We ran rigid-ion Morse (force field) on rhombohedral ordered ZnGe₀.₅Sn₀.₅O₃ in R3, rhombohedral and found that its elastic stiffness constant C44 is 47.23 GPa, its ν (Hill average) is 0.310, its isotropic aggregate VP is 6.266 km s⁻¹, its vt (polycrystal) is 3.288 km s⁻¹ and its ΘD (elastic) is 500.8 K.
When hexagonal CdZn₂S₃ in P6₃mc, hexagonal is calculated with PET-OMat-S (machine-learned potential), the elastic stiffness constant C44 is 22.66 GPa.
When palladium (Pd) is calculated with optB88-vdW, the elastic stiffness constant C44 is 62.78 GPa, the ν (Hill average) is 0.388, the isotropic aggregate VP is 4.462 km s⁻¹, the vt (polycrystal) is 1.908 km s⁻¹ and the ΘD (elastic) is 258.9 K. Measurements on it find a C44 of 70.8 GPa (fcc, single crystal), a Poisson's ratio of 0.39 (polycrystal, 295 K), a longitudinal speed of sound of 4.68 km/s (polycrystal), a transverse speed of sound of 1900 m/s (fcc) and a Debye temperature of 275 K (fcc, calorimetric, approximate).
When trigonal ordered InP₀.₅Sb₀.₅ in P3m1, trigonal is calculated with PET-OMAD-S (machine-learned potential), the elastic stiffness constant C44 is 16.78 GPa.
When wurtzite indium monoantimonide in P6₃mc, hexagonal is calculated with PET-MAD-S 1.6 (machine-learned potential), the elastic stiffness constant C44 is 16.47 GPa, the ν (Hill average) is 0.298, the Vickers hardness (empirical model) is 3.078 GPa, the isotropic aggregate VP is 3.551 km s⁻¹, the vt (polycrystal) is 1.905 km s⁻¹ and the ΘD (elastic) is 193.7 K. Experiment gives InSb (F-43m) a microindentation hardness of 225 kgf/mm², a longitudinal speed of sound of 3.59 km/s (293 K) and a transverse speed of sound of 1.91 km/s (293 K). Experiment gives InSb (sphalerite, F-43m) a Poisson's ratio of 0.27. Experiment gives InSb (zincblende, F-43m) a Debye temperature of 200 K (from elastic constants).
We ran PBEsol on tetragonal MoAl₃ in I4/mmm, tetragonal and found that its elastic stiffness constant C44 is 96.01 GPa.
We ran PET-OMAD-S+D3(BJ) (machine-learned potential) on rhombohedral InSbS₃ in R3m, rhombohedral and found that its elastic stiffness constant C44 is 22.16 GPa.
We ran PET-OMAD-S (machine-learned potential) on rhombohedral ordered Ga₀.₅Al₀.₅N in R3m, rhombohedral and found that its elastic stiffness constant C44 is 36.16 GPa.
When trigonal elemental selenium is calculated with PET-OMat-S (machine-learned potential), the elastic stiffness constant C44 is 10.84 GPa, the ν (Hill average) is 0.194, the isotropic aggregate VP is 1.934 km s⁻¹, the vt (polycrystal) is 1.192 km s⁻¹ and the ΘD (elastic) is 126.2 K. Measurements on Se (P3221) find a C44 of 14.9 GPa (hexagonal, single crystal, 300 K), a Poisson's ratio of 0.27 (trigonal, isotropic value calculated from elastic data), a longitudinal speed of sound of 3350 m/s (293 K) and a Debye temperature of 151.9 K (hexagonal, from elastic constants, from measured room-temperature elastic constants). Measurements on Se (amorphous) find a transverse speed of sound of 0.96 km/s (290 K).
We ran MACE-MPA-0 (machine-learned potential) on Ni3CuAl2 in P-6m2 and found that its elastic stiffness constant C44 is 36.88 GPa, its ν (Hill average) is 0.325, its isotropic aggregate VP is 5.954 km s⁻¹, its vt (polycrystal) is 3.033 km s⁻¹ and its ΘD (elastic) is 443.0 K.
We ran PET-MAD-S 1.6 (machine-learned potential) on trigonal ScYN₂ in P3m1, trigonal and found that its elastic stiffness constant C44 is 137.4 GPa, its ν (Hill average) is 0.179, its isotropic aggregate VP is 8.132 km s⁻¹, its vt (polycrystal) is 5.085 km s⁻¹ and its ΘD (elastic) is 709.5 K.
When TiAl2NbCo8 in P3m1 is calculated with SevenNet-l3i5 (machine-learned potential), the elastic stiffness constant C44 is 35.37 GPa.
We ran MACE-MPA-0 (machine-learned potential) on gamma-molybdenum monocarbide and found that its elastic stiffness constant C44 is 111.2 GPa, its ν (Hill average) is 0.324, its isotropic aggregate VP is 8.020 km s⁻¹, its vt (polycrystal) is 4.096 km s⁻¹ and its ΘD (elastic) is 628.4 K. Measurements on MoC (hexagonal) find a Poisson's ratio of 0.204. Measurements on MoC (phase not stated) find a Debye temperature of 620 K.
When rock salt columbium carbide in Fm3̄m, cubic (same cell size and shape as NbN) is calculated with PBEsol, the elastic stiffness constant C44 is 194.0 GPa. When unstrained NbC (rock salt, Fm-3m) is measured, the C44 is 150 GPa (single crystal).
When rhombohedral Cd₅Zn₂SSe₆ in R3m, rhombohedral is calculated with Stillinger-Weber (force field), the elastic stiffness constant C44 is 26.75 GPa, the ν (Hill average) is 0.272, the isotropic aggregate VP is 4.264 km s⁻¹, the vt (polycrystal) is 2.388 km s⁻¹ and the ΘD (elastic) is 268.0 K.
We ran PET-OMat-S (machine-learned potential) on trigonal Cd₂SbBr in P3m1, trigonal and found that its elastic stiffness constant C44 is 4.11 GPa, its ν (Hill average) is 0.406, its isotropic aggregate VP is 2.278 km s⁻¹, its vt (polycrystal) is 0.906 km s⁻¹ and its ΘD (elastic) is 91.45 K.